Simulation summary

With HSE06 hybrid DFT, we obtain for Hf3ZrO8 (space group P-1) a calculated band gap of 5.54 eV.

With r2SCAN meta-GGA, we obtain for LaIr2B2(010) (space group Fddd, #70) a surface energy γ of 1.60 J m⁻².

With RPBE, we obtain for Ag2CdSiSe2S2(100) (space group C2, #5) an energy of hydrogen adsorption with the revised Perdew–Burke–Ernzerhof (RPBE) functional of 1.48 eV.

Calculations on MoCd7As15Se (space group P1, #1) with r2SCAN+rVV10 yield a theoretical density of 5.84 g/cm3, an energy above the convex hull of competing phases of 183 meV/atom and a cohesive energy (E_coh) of 2.68 eV per atom.

With HSE06 hybrid DFT, we obtain for Pb3CdI8 (space group R-3m) a calculated band gap of 2.77 eV.

With r2SCAN meta-GGA, we obtain for Ti6PdAu (space group P4/mmm) an average volume per atom of 16.6 Å^3/atom.

Calculations on NaLi10Ca4NbSi4S20 (space group I222, #23) with r2SCAN+rVV10 yield a ΔE_f of -1.47 eV per atom.

Calculations on Cu5Sb2(110) (space group Ibam, #72) (slab: large) with r2SCAN meta-GGA yield a hydrogen adsorption energy calculated with the r²SCAN functional of -0.31 eV, an adsorption energy of CO calculated with the r²SCAN functional of -0.94 eV and a difference in adsorption energy (H minus CO) at the r2SCAN level of 0.63 eV.

With G₀W₀@r2SCAN, before the exciton, we obtain for rock-salt CaS (space group Fm-3m) a calculated QP gap E_g (G₀W₀, no e–h interaction) of 4.45 eV.

With r2SCAN meta-GGA, we obtain for Sm2Ta2O7Cl2 (space group C2/m) an ε_elec from r2SCAN of 4.51.

Calculations on LiMgOF(210) (space group P4/mmm, #123) with r2SCAN meta-GGA yield a surface energy γ of 0.39 J m⁻².

With r2SCAN+rVV10, we obtain for Cs7Zn12InSe16(111) (space group P1, #1) a surface energy γ of 0.40 J m⁻².

Calculations on CsTa2WTeSe3S2 (space group Cm) with r2SCAN meta-GGA yield a shear modulus of 20 GPa and a tensile modulus of 50 GPa.

Calculations on B incorporated on the C sublattice (B_C) in (CH4)8(CS2) (space group C2, #5) with the study of a defect (r2SCAN+rVV10, along one configuration coordinate) yield a room-temperature linewidth of the acceptor emission band of 0.11 eV.

With r2SCAN meta-GGA, we obtain for Li2TiN2(100) (space group Ibca, #73) a surface energy γ of 1.97 J m⁻².

Calculations on PtSbAs (space group P2_13, #198) (start: r²SCAN) with GW (G₀W₀@r2SCAN) yield a calculated band gap of 0.42 eV.

With HSE06 hybrid DFT, we obtain for NaGaO2 (space group Pna21) a magnetization M of 0.00 Bohr magnetons per atom.

Calculations on CdBe3Te4 (space group I-42m, #121) with HSE06 hybrid DFT yield a calculated band gap of 2.76 eV.

Calculations on CdSe (cadmium(II) selenide) (space group Fm-3m, #225) with HSE06 hybrid DFT yield a calculated band gap of 0.35 eV. When CdSe (α, P63mc) is measured, the band gap is 1.74 eV (298 K).

Calculations on Sc2Al2C3 (space group R-3m, #166) with HSE06 hybrid DFT yield a calculated band gap of 0.58 eV.

With r2SCAN meta-GGA, we obtain for Li10Zn21Ga6TeO38 (space group P3, #143) a K_0 of 111 GPa.

With r2SCAN meta-GGA, we obtain for ThAgPO (space group P4/nmm, #129) an average volume per atom of 17.4 Å^3/atom.

Calculations on H2SiCO(410) (space group P4/m, #83) with r2SCAN+rVV10 yield a surface energy γ of 0.12 J m⁻².

Calculations on MnAl30GeO48 (space group P1, #1) with r2SCAN meta-GGA yield an energy above the convex hull of competing phases of 115 meV/atom.

Calculations on Rb2GeTe3O12 (space group R-3m, #166) (non-spin-polarized) with r2SCAN+U yield a theoretical density of 5.43 g/cm3.

Calculations on Rh2Ir2Cu (space group P-3m1, #164) with r2SCAN meta-GGA yield an average volume per atom of 13.6 Å^3/atom.

Calculations on MoZn3In8Sn4Sb15Se(100) (space group Cm, #8) with r2SCAN+rVV10 yield a surface energy γ of 0.52 J m⁻².

Calculations on Cu2MgSiSe4 (space group Pmn21) with r2SCAN+rVV10 yield a ΔE_f of -0.63 eV per atom.

With r2SCAN meta-GGA, we obtain for Ba2PdPt(0001) (space group P-3m1, #164) a surface energy γ of 0.68 J m⁻².

With r2SCAN+U, we obtain for MoO3 (molybdic oxide) (space group Pa-3, #205) an average volume per atom of 14.2 Å^3/atom. When MoO3 (Pnma) is measured, the volume is 12.69 Å³/atom (diffraction).

Calculations on SeO3 (space group R-3c) with r2SCAN+rVV10 yield a ΔE_f of -0.28 eV per atom. When SeO3 (tetragonal, P-421c) is measured, the formation enthalpy is -167 kJ/mol.

Calculations on La2ScZrN4 (space group P2/m, #10) with r2SCAN meta-GGA yield a shear modulus of 107 GPa and a tensile modulus of 267 GPa.